Calculated properties

Within r2SCAN, Cd₄ZnS₄Te (I4̄m2, #119) is found to have a formation enthalpy of -0.76 eV/atom.

Within OFR2, Pd₂In (Fd3̄m, #227) is found to have a formation enthalpy of -0.21 eV/atom. Measurements on Pd2In (Pnma) find a formation enthalpy of -181.2 kJ/mol (powder, 320 K, liquid-tin solution calorimetry).

Within r2SCAN, Sr₂PdPtGe₆ (Amm2, #38) is found to have a formation enthalpy of -0.61 eV/atom.

Within PBEsol, Mg₂In (P6̄2m, #189) is found to have a formation enthalpy of -0.11 eV/atom.